Computed values

V<sub>3</sub>Pt<sub>5</sub> (Amm2) was studied in PET-OMat-S (machine-learned potential), where its formation energy equals -0.50 eV per atom. Within r²SCAN, In5B2PSb6 (R3m) is found to have a density of 5.585 g/cm³, a mean distance to the nearest neighbour of 2.545 Å, a lattice constant a of 4.308 Å, a lattice constant c of 75.32 Å and a mean distance from the P site to its first shell of neighbours of 1.962 Å. Within SOGGA, barium titanium selenide (P4mm) is found to have a bulk modulus of 62 GPa. Ca2PtGaN (P4/mmm) was studied in HSE06 (remark: without LO-TO splitting), where its highest zone-center phonon equals 625 cm⁻¹. Ga<sub>5</sub>P<sub>2</sub>As<sub>2</sub>Sb (R3m) (at a pressure of 3 GPa) was studied in LAK, where its theoretical smallest direct gap equals 0.570 eV. Within N12, MnRu<sub>2</sub>Sn (R-3m) is found to have a density of states within about 0.4 eV of the Fermi level of 0.666 states/eV per atom and a largest spin moment on one atom of 3.059 μB. Experimentally, MnRu2Sn (Fm-3m) has an ordered moment of 3.4 μB (for Mn, 15 K, neutron powder diffraction). Within optB88-vdW, pyrochlore lutetium hafnate (Fd-3m) (remark: doubtful: it includes the strain energy of another functional's geometry) is found to have a formation energy of -3.84 eV per atom. Within CHGNet 0.3.0+D3(BJ) (machine-learned potential), Sr<sub>2</sub>AsI (R-3m) (uniaxially strained by -1.5% along [1-100]) is found to have an energy relative to the unstrained cell of 0.414 meV/atom and a uniaxial stress, positive in tension of -0.274 GPa. Ti<sub>2</sub>Co<sub>2</sub>Ag (Immm) was studied in r²SCAN (remark: doubtful), where its density equals 7.416 g/cm³, its mean distance to the nearest neighbour equals 2.347 Å, its lattice constant a equals 4.259 Å, its lattice constant b equals 5.048 Å, its lattice constant c equals 6.696 Å and its mean distance from the Ag site to its 4 nearest neighbours equals 2.572 Å. HgYOSe (C2) (cell parameters taken from HgBiOSe) was studied in PBEsol, where its mean electronic relative permittivity equals 7.811 and its long-wavelength refractive index (mean over directions) equals 2.795. Within r²SCAN, ScRhPt2 (P4/mmm, No. 123) is found to have a density of 14.52 g/cm³, a mean distance to the nearest neighbour of 2.775 Å, a lattice constant a of 3.925 Å, a lattice constant c of 3.995 Å and a mean distance from the Pt site to its 12 nearest neighbours of 2.792 Å. MgZn<sub>2</sub>N<sub>2</sub> (P-3m1) (+1% (0001) biaxial strain) was studied in PBEsol, where its volume equals 10.9 Å³ per atom.